First-principles data

[WC] tetragonal ScPt₅P (P4/mmm, tetragonal) (remark: doubtful: it includes the strain energy of another functional's geometry): E_f = -0.9 eV/atom
[rigid-ion Morse (force field)] trigonal ordered Mg₀.₅Zn₀.₅O (P3m1, trigonal): volume = 12 Å3/atom
[HSE06 hybrid DFT] Y3TaO7 (Cmcm): volume = 13 Å3/atom [experiment: Y3TaO7 (C2221): volume 13.17 Å³/atom (diffraction)]
[mBEEF] CrHfTaC3 (Imm2): density of states N(E) averaged over approximately EF ± 0.2 eV = 0.226 states/eV per atom, spin polarisation of the electronic states near the Fermi level = 34.52 %, largest on-site spin moment = 2.646 μ_B